crystal  symmetry  system  method  remark  result  measured
monoclinic Mg2Ge3O8  C2/m, no. 12  -  DFT-r2SCAN  -  V/N 10.3 Å³ per atom  -
sulvanite-type copper tantalum telluride  -  -  a search for surface states (r²SCAN+rVV10)  -  theoretical surface electronic gap from a semilocal exchange-correlation functional 1.19 eV  -
Heusler Pd2MnAl  Fm-3m  -  DFT-r2SCAN  -  surface energy of the most stable facet and termination 1.42 J/m^2; WF of the most easily formed facet in its most stable termination 4.56 eV  -
monoclinic Na2ZnGeO4(010) surface  Pc, no. 7  -  r²SCAN+rVV10  -  ionization potential 5.67 eV  -
monoclinic Sr2Mg(PO4)2  P2_1/c, no. 14  -  DFT-r2SCAN  -  V/N 13.3 Å³ per atom  -
trigonal InGeTe3  P-31m, no. 162  -  DFT-r2SCAN  -  formation energy per atom -0.28 eV per atom  -
VO2(B)  C2/m  (100) surface  r²SCAN+U+rVV10  -  specific surface energy 0.89 J/m^2  -
ScTe  Fm-3m  -  r²SCAN+rVV10  -  shear modulus 34 GPa; elastic modulus (E) 87 GPa  -
rhombohedral La3IrPt(11-20) surface  R3, no. 146  -  DFT-r2SCAN  -  specific surface energy 0.80 J/m^2  -
tetragonal HoFe2Ge2  I4/mmm, no. 139  -  DFT-r2SCAN  4f moments left out  largest site-resolved magnetic moment 2.76 Bohr magnetons; magnetisation μ0M 0.75 T; magnitude of the spin polarisation of the Fermi-level density of states 4 %; min(E_non-FM) − EFM 34 meV per magnetic atom  saturation moment per atom = 1.94 μB (along c, 2 K, SQUID magnetisation at 55 kOe)
tetragonal SmNi2Sb2(103) surface  P4/nmm, no. 129  no spin  DFT-r2SCAN  -  specific surface energy 0.88 J/m^2  -
orthorhombic Zn3O(SO4)2 (zinc oxysulfate)  Cmcm, no. 63  (001) surface plane  band alignment (HSE06, as a correction to r²SCAN)  from the mean of two faces 0.8 eV apart; about 1.7 eV more on a face of like energy  HSE06 valence band offset (hole barrier) from cubic SiC 1.56 eV  -